We ran LDA on the (112̄0) In₂Ga₃As₅ surface (No. 160) (4.1 Å film) and found that its ionization potential is 5.26 eV.
Measurements on SrHfO3 (Pnma) find a band gap of 6.1 eV (film, spectroscopic ellipsometry). We ran vdW-DF-C09 on the (100) SrHfO₃ surface (No. 62) (5.8 Å film) and found that its theoretical band gap is 3.35 eV.
We ran PBE on a two-dimensional crystal of PtSTe (No. 156) (1 layer) (remark: doubtful: it includes the strain energy of another functional's geometry) and found that its formation energy is -0.25 eV per atom.
When a neutral O vacancy (site 3 of 3) in HfSi3O8 (C2/m) (24-atom cell, from the pure elements) is calculated with PBE (remark: doubtful: it includes the strain energy of another functional's geometry), the formation energy is 5.74 eV.
When the (010) IrPtSi₂ surface (No. 11) (3.6 Å film) is calculated with MACE-MPA-0 (machine-learned potential), the surface energy is 1.27 J/m².
Measurements on bulk Ga2O3 (β, C2/m) find a smallest direct gap of 4.9 eV (ARPES). When the (001) monoclinic Ga₂O₃ surface (11.4 Å film) is calculated with HSE06@PBE, the theoretical smallest direct gap is 2.632 eV.
When MgO (Fm-3m) is measured, the ionisation energy is 6.7 eV (MIES). When the (112̄0) wurtzite MgO surface (5.0 Å film) is calculated with PBEsol, the ionization potential is 5.43 eV.
When the (010) PtInSn surface (No. 59) (4.5 Å film) is calculated with PBEsol, the theoretical band gap is 0.00 eV.
When Al₄PAs₃ (No. 8) is calculated with r²SCAN, the lattice constant a is 14.75 Å, the lattice constant b is 3.969 Å, the lattice constant c is 6.872 Å, the density is 3.393 g/cm³, the mean distance to the nearest neighbour is 2.416 Å and the β of the conventional cell is 117.8 °.
When the (11-20) surface of Al2Cu (P-3m1) (7.1 Å film) is calculated with PET-OMat-S (machine-learned potential), the surface energy is 1.09 J/m².
We ran PBEsol on LaAc (No. 123) and found that its volume is 37.8 Å³ per atom.
We ran AIREBO (force field) on a neutral carbon vacancy (V_C) (site 1 of 2) in C (No. 12) (36-atom cell, from the pure elements) (remark: doubtful: it includes the strain energy of another functional's geometry) and found that its formation energy is 7.72 eV.
We ran MACE-MPA-0 (machine-learned potential) on Li2TaSbO6 (R-3) and found that its bulk modulus is 136 GPa.
When GeSiCSn (No. 156) is calculated with PBEsol, the lattice constant a is 3.705 Å and the lattice constant c is 6.173 Å.
When Pt2GeCO2 (Pc) is calculated with PBE, the theoretical band gap is 0.65 eV.
We ran WC+SOC on a two-dimensional crystal of MgCd₂Cl₆ (No. 162) (3 layers) (remark: doubtful) and found that its hole mass (harmonic mean over directions) is 1.323 m_e.
Measurements on the (001) surface of Fe (Im-3m) find a work function of 4.68 eV (bcc, single crystal, (001) face). When the (001) bcc Fe surface (No. 229) (9.9 Å film) is calculated with PBE, the work function is 3.88 eV.
When AgCl (Fm-3m) is measured, the ionisation energy is 6 eV (photoemission threshold). When the (101̄0) AgCl surface (No. 186) (10.9 Å film) is calculated with rSCAN, the ionization potential is 6.72 eV.
When Ba₆HfTiO₁₀ (No. 121) is calculated with PBE+U (remark: doubtful), the hole mass (harmonic mean over directions) is 1.316 m_e.
When rock-salt SnAs (No. 225) is calculated with r²SCAN, the density of states within about 0.4 eV of the Fermi level is 0.334 states/eV per atom.
When a two-dimensional crystal of SnPtS₂Se₂ is calculated with r²SCAN, the ionization potential is 5.78 eV.
When Mg₄Zn₂S₃Te₃ (No. 8) is calculated with PET-OMAD-S (machine-learned potential), the shear modulus (Hill average) is 15.74 GPa, the Young's modulus (Hill average) is 42.48 GPa, the highest zone-centre vibration of the computed cell is 343.5 cm⁻¹, the energy of mixing from Mg2STe and Zn2STe in the P3m1 structure is 7.355 meV/atom, the Poisson's ratio (Hill average) is 0.349 and the longitudinal speed of sound in a polycrystal is 4.259 km/s.
When the (010) HfZrN₂ surface (No. 12) (8.1 Å film) is calculated with r²SCAN (remark: doubtful), the density of states within about 0.2 eV of the Fermi level is 0.584 states/eV per atom.
When MgCdZn2Ge2O8 (Imm2) is calculated with RPBE, the mean electron effective mass is 0.26 electron masses.
We ran WC on a sheet of BiSbS2Te and found that its ionization potential is 6.06 eV.
When the (001) B20 OsSi surface (4.8 Å film) is calculated with HSE06, the work function is 5.30 eV.
When a (112̄0)-oriented slab of AlN (about 8 Å thick) is calculated with PBE, the lattice constant a is 5.024 Å, the lattice constant b is 5.425 Å, the mean distance to the nearest neighbour is 1.848 Å and the height between the outermost atoms is 6.231 Å.
We ran PBEsol on the (001) β-MoB surface (4.6 Å film) and found that its mean distance to the nearest neighbour is 2.009 Å, its distance between the film's outermost nuclei is 2.957 Å and its shortest distance between two atoms is 1.773 Å.
When the (112̄0) GaAlNP surface (No. 156) (3.5 Å film) is calculated with RPBE (remark: doubtful: it includes the strain energy of another functional's geometry), the surface energy is 0.18 J/m².
When a neutral missing tin atom (V_Sn) in HfSnS₄ (No. 156) (24-atom cell, from the pure elements) is calculated with r²SCAN (remark: doubtful: it includes the strain energy of another functional's geometry), the formation energy is 4.04 eV.
We ran MACE-MPA-0 (machine-learned potential) on a neutral missing platinum atom (V_Pt) in L10 PdPt (32-atom cell, Pd-rich) and found that its formation energy is 1.25 eV.
We ran HSE06@PBE on the (110) surface of CdZnTe2 (I-42d) (6.7 Å film) and found that its theoretical band gap is 2.28 eV.